DFT results

Task: estimate the DFT-LDA result for a sheet of SnS2 (two layers, parallel, S over a deeper S).
Answer: calculated electronic band gap 1.3 eV

Task: estimate the PW91 result for monoclinic ZnCd3S2Se2 (Pm).
Answer: calculated electronic band gap 0.6 eV

Q: What does PBEsol+D3 give for zinc-blende GaSb?
A: The calculated electronic band gap is 0.0 eV.
When it is measured, the band gap is 0.73 eV (zinc blende, 300 K, direct).

Task: estimate the HSE06@PBE result for tetragonal HfPbO3 (P4mm).
Answer: calculated electronic band gap 3.3 eV
Experimentally, HfPbO3 (perovskite, Pbam) has a band gap of 3.4 eV (optical measurement).